Calculated properties

evGW@r2SCAN gives sodium scandium oxide (NaScO2) in R-3m a theoretical band-gap energy of 4.22 eV.
r2SCAN+rVV10 gives manganese palladium platinum oxide (MnPdPtO6) in P312 a theoretical band-gap energy of 1.18 eV.
r2SCAN gives GaY3N4 in Imm2 a cell volume per atom of 16.0 Å³ per atom.
LDA predicts that rocksalt GaTe (+1.5% strain along [001], no Poisson relaxation) has a N(E) within ~0.2 eV of EF of 0.389 states/eV per atom, a mean carrier speed at the Fermi energy of 11.64 10⁵ m/s, an E_strain of 1.460 meV/atom and a σ (uniaxial, tension positive) of 1.385 GPa.
MACE-MPA-0 (machine-learned potential) gives lanthanum oxide (LaO2) in Fm-3m a cell volume per atom of 16.3 Å³ per atom.
PBEsol predicts that Sc2CoAs in Amm2 (+1.2% biaxial strain in the (010) plane) has a N(E) within ~0.2 eV of EF of 0.640 states/eV per atom, a mean carrier speed at the Fermi energy of 2.019 10⁵ m/s, an E_strain of 2.244 meV/atom and a half-trace of the in-plane stress tensor (compression negative) of 2.075 GPa.
PBEsol gives the Mn-Co-Fe-Ni compound MnCo3Fe2Ni2 in P-4m2 (remark: not the ground state; doubtful) a c of 7.027 angstrom.
LDA predicts that Heusler MnCo2Si in Fm-3m (biaxially strained by +2.4% in the (001) plane) has a net magnetic moment μ of 1.25 μB per atom. When unstrained MnCo2Si (Heusler L2_1, Fm-3m) is measured, the saturation moment per atom is 1.25 μB (low temperature magnetometry).
PBEsol predicts that the V-Co-Pb compound VCo2Pb in I4/mmm (constrained to the VCo2Ge lattice) has a N(E) within ~0.2 eV of EF of 1.422 states/eV per atom, a mean carrier speed at the Fermi energy of 1.483 10⁵ m/s, a spin polarization near EF of 6.98 % and a maximum local spin moment of 0.746 μ_B.
r2SCAN predicts that the Al-Ta-W compound AlTa2W8 in C2/m has a theoretical band-gap energy of 0.00 eV.
rSCAN gives the Mn-Cu-Ga compound MnCu2Ga in F-43m a N(E) within ~0.2 eV of EF of 0.317 states/eV per atom, a mean carrier speed at the Fermi energy of 8.047 10⁵ m/s, a spin polarization near EF of -9.92 % and a maximum local spin moment of 3.704 μ_B.
r2SCAN gives the Ru-Al compound Ru2Al3 in I4/mmm (biaxially strained by -1% in the (001) plane) an a of 3.047 angstrom, a c of 14.38 angstrom, a D_calc of 7.043 g cm⁻³, an average nearest-neighbor distance of 2.526 angstrom, a shortest Ru nearest-neighbour distance of 2.498 angstrom and a distance from Ru to its farthest first-shell neighbor of 3.047 angstrom.